Calculated properties

Pd7CuAs2 (I4/mmm), (100) surface, 7.9 Å film by HSEsol (remark: doubtful: it includes the strain energy of another functional's geometry) -> E_surf 1.27 J/m^2
Cl₃CrRb (110) surface (C2/c, no. 15), 12.0 Å thick film by r2SCAN meta-GGA (remark: not the ground state) -> net magnetic moment μ 0.80 μB/atom
alpha′-CoFe by PBEsol+DMFT -> long-time d-shell moment in the paramagnet (maximum over sites) 2.416 μB, max. instantaneous d moment 2.681 μB
MnRh₂Sc (Fm3̄m, no. 225) by r2SCAN meta-GGA -> lattice constant a 6.245 angstrom
F₆RaSr₂ (I4/mmm, no. 139) by GGA-PBEsol -> modulus of rigidity (Hill average) 29.13 GPa, E_Hill 76.14 GPa, second-order elastic constant C11 99.50 GPa, second-order elastic constant C12 47.65 GPa, second-order elastic constant C13 45.42 GPa
C₆Hf₂Ta₃V (100) surface (C2/m, no. 12), 4.7 Å thick film by r2SCAN meta-GGA -> E_surf 3.75 J/m^2
SrTe3 (P-421m), (100) surface, 11.6 Å film by DFT-LDA -> valence band maximum below the vacuum level 5.33 eV
4H(b)-tantalum diselenide, In_Ta center (site 1 of 2), site fraction 1/16 by BEEF-vdW (remark: doubtful: the cells may differ in a second way, such as a distortion that only some of them made, so their differences needn't come from the stated change) -> electronic DOS in a window of about ±0.4 eV centered on the Fermi energy 0.532 states/eV per atom
La₆RhZn₂ (P6̄2m, no. 189) by HSE06 hybrid DFT -> electronic DOS in a window of about ±0.4 eV centered on the Fermi energy 1.011 states/eV per atom
wurtzite cadmium selenide (P6₃mc, no. 186), Re_Cd center, site fraction 1/18 by DFT-LDA (remark: doubtful: it includes the strain energy of another functional's geometry) -> ΔE_sub 4.42 eV
I₅Li₂Rb₃ (010) surface (Immm, no. 71), 9.1 Å thick film by GGA-PBEsol -> valence band maximum below the vacuum level 5.21 eV
hexagonal gallium(III) phosphide, Ta_Ga center, site fraction 1/18 by WC (remark: doubtful) -> computed largest energy gap near the Fermi level 0.629 eV [expt.: GaP (P63mc): band gap = 2.19 eV (nanostructure, film, 10 K, photoluminescence excitation)]
NbS₆Sn₂ (P3̄1m, no. 162) by mBEEF -> electronic DOS in a window of about ±0.2 eV centered on the Fermi energy 0.230 states/eV per atom
anatase titania (I4₁/amd, no. 141), P_O center, site fraction 1/20 by GW (G0W0@r2SCAN) -> computed largest energy gap near the Fermi level 1.900 eV, computed ε(lowest unoccupied) − ε(highest occupied) 1.900 eV [expt.: undoped TiO2 (anatase, I41/amd): band gap = 3.2 eV]
BRh₂ (Pnnm, no. 58) by rev-vdW-DF2 -> electronic DOS in a window of about ±0.2 eV centered on the Fermi energy 0.861 states/eV per atom
GeSn (R3̄m, no. 166), Al_Sn center (next to 4 Ge), site fraction 1/16 by MS1 -> electronic DOS in a window of about ±0.4 eV centered on the Fermi energy 0.113 states/eV per atom
RbNa2SbO4 (I-42m), (100) surface, 11.9 Å film by r2SCAN meta-GGA -> E_surf 0.55 J/m^2
Hg₃SeTe₅Zn₃ (Pm, no. 6), Li_Hg center (site 2 of 3), site fraction 1/6 by TASK -> computed largest energy gap near the Fermi level 1.122 eV, computed ε(lowest unoccupied) − ε(highest occupied) 0.000 eV
AlPd₉Zr₂ (P4/mmm, no. 123), Ta_Zr center, site fraction 1/4 by r2SCAN meta-GGA -> electronic DOS in a window of about ±0.4 eV centered on the Fermi energy 0.147 states/eV per atom
S₄SnTi (P3m1, no. 156), V_Sn⁰ center (site 2 of 2), periodic cell with 36 atoms by N12 (remark: doubtful: the moment doesn't fit the electron count, so bands are partly filled on this k-mesh) -> total spin magnetic moment of the cell 0.727 μB, largest single-site spin moment (m_max) 0.069 μB
Ag₂AlTi (110) surface (P4/mmm, no. 123), 6.3 Å thick film by r2SCAN meta-GGA -> spin polarization near the Fermi level 22.76 %, largest single-site spin moment (m_max) 1.433 μB
Ir₃Rh₅ (110) surface (P4/mmm, no. 123), 3.8 Å thick film by HSE06 hybrid DFT -> computed band-gap energy 0.00 eV
Co₆FeNi₆Ru (Amm2, no. 38) by r2SCAN meta-GGA -> average distance d_avg from Fe to the 12 nearest atoms 2.557 angstrom
AlMn₂Mo (Fm3̄m, no. 225) by GGA-PBEsol -> net magnetic moment μ 0.26 μB/atom
Ag5Cu3 (I4mm), (100) surface, 3.9 Å film by r2SCAN+SOC -> E_vac − EF 4.46 eV
Ga₄Mn₂Y (101) surface (I4/mmm, no. 139), 8.0 Å thick film by r2SCAN meta-GGA -> electronic DOS in a window of about ±0.2 eV centered on the Fermi energy 0.524 states/eV per atom, spin polarization near the Fermi level -29.91 %, largest single-site spin moment (m_max) 4.179 μB
CaIn₄Zn (110) surface (Cmcm, no. 63), 4.3 Å thick film by DFT-LDA -> electronic DOS in a window of about ±0.2 eV centered on the Fermi energy 0.501 states/eV per atom
Be₇Cu₈Fe (I4/mmm, no. 139), closely spaced impurity pair by GGA-PBEsol (remark: doubtful) -> pair interaction energy E_int (negative values indicate attraction) -0.401 eV
AgCsS₃Te (001) surface (P2₁/c, no. 14), 12.2 Å thick film by vdW-DF3-opt1 (remark: doubtful: it includes the strain energy of another functional's geometry) -> E_surf 0.61 J/m^2
Ag₄CaMg (F4̄3m, no. 216) by r2SCAN meta-GGA -> lattice constant a 7.899 angstrom
La4GeSb (P21/m), (001) surface, 8.6 Å film by DFT-LDA -> E_vac − EF 3.79 eV
AuLaPtSi₂ (100) surface (P4/nmm, no. 129), 10.8 Å thick film by HISS+SOC -> electronic DOS in a window of about ±0.2 eV centered on the Fermi energy 0.369 states/eV per atom